First-principles data

Compound & Space group & Functional & Volume per atom [A^3/atom] & experiment \\
\hline
Cu1 Hf2 Sb3 & P4̄m2 & PET-OMAD-S (machine-learned potential) & 21.1 & volume 22.03 Å³/atom (diffraction) \\